DFT results

We ran HSE on Pd₅Sn (C2/m) and found that its V/N is 15.6 Å³/atom.
When FeIr₇ (Fm-3m) (at a pressure of 5 GPa) is calculated with r²SCAN (remark: not the ground state), the V/N is 13.9 Å³/atom.
We ran GGA-PBEsol on AuZn₂ (C2/m) and found that its V/N is 15.0 Å³/atom.
We ran r2SCAN+D3(BJ) on O (P42/mnm) (at 3 GPa) (remark: doubtful: two programs disagree under rVV10) and found that its V/N is 13.6 Å³/atom.
We ran LDA on Cu₂Ge (Fm-3m) and found that its V/N is 14.2 Å³/atom.
We ran HSEsol on RbCrF₆ (R-3) (-2.4% isotropic strain within the (0001) plane) and found that its V/N is 14.9 Å³/atom.
We ran GGA-PBEsol on SnCd₂Te₃ (Ama2) and found that its V/N is 28.2 Å³/atom.
When Ba₂MgIn₃ (Cm) (at a pressure of 0.5 GPa) is calculated with GGA-PBEsol, the V/N is 31.1 Å³/atom.
When ordered Cs₀.₂K₀.₂Rb₀.₆F (Cm) is calculated with r²SCAN, the V/N is 22.6 Å³/atom.
When MoIr₂Cu (P4/mmm) is calculated with HSE, the V/N is 13.8 Å³/atom.
When KAgGeCl₆ (F-43m) is calculated with GGA-PBEsol, the V/N is 23.3 Å³/atom.
We ran optPBE-vdW on COSe (R3m) and found that its V/N is 24.1 Å³/atom.
We ran HSE12 on IrSiGe (Pmn2₁) and found that its V/N is 16.0 Å³/atom.
When CsRbKSb (F-43m) is calculated with r2SCAN+D3(BJ), the V/N is 40.9 Å³/atom.
We ran rVV10 on monoclinic Ba₂BiSbO₆ and found that its V/N is 16.3 Å³/atom. When it is measured, the volume is 15.54 Å³/atom (diffraction).
We ran HSE on KNaMg2Ge4O10F2 (C2/m) and found that its V/N is 13.7 Å³/atom.
When SrPdCu₄ (P-6m2) is calculated with SCAN+rVV10, the V/N is 15.9 Å³/atom.
We ran PBEsol+D3(BJ) on ordered Ga₀.₅Al₀.₅Sb (Pmn2₁) and found that its V/N is 28.0 Å³/atom.
We ran PBEsol+D3 on barium zinc oxide (BaZnO₂) (Cmcm) (at a pressure of 10 GPa) and found that its V/N is 13.9 Å³/atom. Experimentally, BaZnO2 (P3121) at ambient pressure has a volume of 17.00 Å³/atom (diffraction).
When ordered Ba₀.₅Ca₀.₅O (Pmma) is calculated with GGA-PBEsol, the V/N is 17.1 Å³/atom.
When aluminium nitride (AlN) (P4₂/mnm) is calculated with GGA-PBEsol, the V/N is 10.9 Å³/atom. As measured, AlN (P63mc) has a volume of 10.43 Å³/atom (diffraction).
When Zr2HfS2Se4 (P3m1) is calculated with r2SCAN+rVV10, the V/N is 24.5 Å³/atom.
We ran MS2 on omega-phase titanium and found that its V/N is 17.0 Å³/atom. Measurements on Ti (P63/mmc) find a volume of 17.64 Å³/atom (diffraction).
We ran MS-B86bl on Bi₂Pd (C2/m) and found that its V/N is 24.6 Å³/atom. As measured, Bi2Pd (I4/mmm) has a volume of 24.46 Å³/atom (diffraction).
When α-ditantalum carbide (P-3m1) is calculated with r2SCAN-L, the V/N is 13.9 Å³/atom. Experimentally, it has a volume of 13.77 Å³/atom (293 K, diffraction).
We ran SCAN+rVV10 on ZrMg5 (P2/m) and found that its V/N is 21.9 Å³/atom.
We ran OFR2 on MgCuP (P4/nmm) and found that its V/N is 14.8 Å³/atom.
When BaSrMgTe₃ (Cmcm) is calculated with r²SCAN, the V/N is 37.4 Å³/atom.
We ran r2SCAN+rVV10 on CaGe₂AsP (P2/m) and found that its V/N is 21.3 Å³/atom.
When Nb₂Co (I4/mcm) (+1.5% isotropic strain within the (110) plane) is calculated with HSE, the V/N is 15.3 Å³/atom.
We ran MS1 on indium(II) telluride (InTe) (Fm-3m) and found that its V/N is 29.8 Å³/atom. In the lab, it shows a volume of 29.22 Å³/atom (diffraction).
We ran r²SCAN on La2RuSe (R-3m) and found that its V/N is 27.7 Å³/atom.